alpha-Fe2O3 [R-3c]
functional: r2SCAN+U
elastic constant C33: 318 GPa
elastic constant C44: 89.3 GPa
elastic constant C66: 95.2 GPa
measured: C33 299.2 GPa (single crystal, 298 K, ultrasonic), C44 85.3 GPa (hematite, single crystal, natural crystal, slightly imperfect), C66 93.5 GPa (hematite, single crystal)

Mn₃Ta₂O₈ [I4₁/a], DFT+U geometry obtained with the r2SCAN functional
functional: PBE0
calculated electronic band gap: 4.6 eV